Calculated properties

When LaFeN₂ (P3₁21, trigonal) is calculated with r2SCAN, the formation energy is -1.01 eV/atom.
We ran r2SCAN on Li₂WS₄ (I4̄, tetragonal) and found that its formation energy is -0.96 eV/atom.
We ran r²SCAN+rVV10 on Mn₂WO₆ (P4₂/mnm, tetragonal) and found that its formation energy is -2.23 eV/atom.
We ran r2SCAN on Ca2Ag3Bi3S8 (R-3m) and found that its formation energy is -0.85 eV/atom.
In the lab, UOF2 (phase not stated) shows a formation enthalpy of -358.3 kcal/mol (298 K). When UOF2 (Cmcm) is calculated with r²SCAN+rVV10, the formation energy is -3.89 eV/atom.
We ran PBE on Pd₅Au₂Hg (I4/mmm, tetragonal) and found that its formation energy is -0.08 eV/atom.
When CsCdCl3 (6-layer polytype, P63/mmc) is measured, the formation enthalpy is -873 kJ/mol (powder, 298.1 K, solution calorimetry). We ran PBE on cubic perovskite CsCdCl₃ and found that its formation energy is -1.52 eV/atom.
When RbTl4F5 (I-4) is calculated with PBE0, the formation energy is -1.90 eV/atom.
We ran PBE on EuYAl₂O₆ (Pmc2₁, orthorhombic) and found that its formation energy is -3.12 eV/atom.
We ran PBE on BiVO4 (Cmcm) and found that its formation energy is -1.79 eV/atom.
We ran PBE on LaRh3CdS2 (R-3m) and found that its formation energy is -0.81 eV/atom.
When TaO(PO₄) (P4/nmm, tetragonal) is calculated with PBE, the formation energy is -2.55 eV/atom.
We ran r2SCAN on LiMnN₂ (Pna2₁, orthorhombic) and found that its formation energy is -0.41 eV/atom.
We ran HSE06 on La₃N₂Br₃ (C2/m, monoclinic) and found that its formation energy is -1.94 eV/atom.
We ran PBE on Sn₂GeO₆ (P4₂/mnm, tetragonal) and found that its formation energy is -1.58 eV/atom.
Experimentally, UN (Fm-3m) has a formation enthalpy of -290.8 kJ/mol (298 K). We ran r2SCAN on UN (P6₃/mmc, hexagonal) (NM calculation) and found that its formation energy is -1.01 eV/atom.